First-principles data

cubic CuAg7 (Fm-3m, no. 225), ε_biax = +2% in the (100) plane by r2SCAN meta-GGA -> volume per atom 17.0 Å³/atom
monoclinic Rb2PbBr4 (C2/m, no. 12) by r2SCAN meta-GGA (remark: doubtful: it relaxed to a cell whose proportions differ from the given one's by over 8%) -> volume per atom 37.5 Å³/atom
tetragonal CaIn2Sb (P4/mmm, no. 123), under 4.5 GPa pressure by HISS -> volume per atom 24.7 Å³/atom
orthorhombic C5H7I2N5 (Pnma, no. 62) by HSE06+D3 -> volume per atom 13.6 Å³/atom
hexagonal ZrPdGe (P6_3mc, no. 186) by PET-OMAD-S (machine-learned potential) -> volume per atom 17.3 Å³/atom
tetragonal Fe3GaZn2 (P4/mmm, no. 123) by DFT (PBEsol) -> volume per atom 12.1 Å³/atom
9R-ZnS (R3m, no. 160) by WC -> volume per atom 19.6 Å³/atom; vs measured: ZnS (10-layer polytype, P63mc): volume 19.76 Å³/atom (diffraction)
monoclinic La4AgS7 (C2/m, no. 12) by SevenNet-0 (machine-learned potential) -> volume per atom 25.1 Å³/atom
Ti3Ni3PtSb4 (Cm) by DFT (PBEsol) -> volume per atom 18.7 Å³/atom
tetragonal Y3Ru2Pb (P4/mmm, no. 123) by r2SCAN meta-GGA -> volume per atom 22.6 Å³/atom
hexagonal NbSe2 (P6_3mc, no. 186) by GFN1-xTB (tight binding) -> volume per atom 17.6 Å³/atom; vs measured: NbSe2 (P-6m2): volume 22.24 Å³/atom (diffraction)
cubic MgTe (Fm-3m, no. 225), under uniaxial strain of +0.5% in the [001] direction by r2SCAN meta-GGA -> volume per atom 26.3 Å³/atom; vs measured: unstrained MgTe (P63mc): volume 32.42 Å³/atom (diffraction)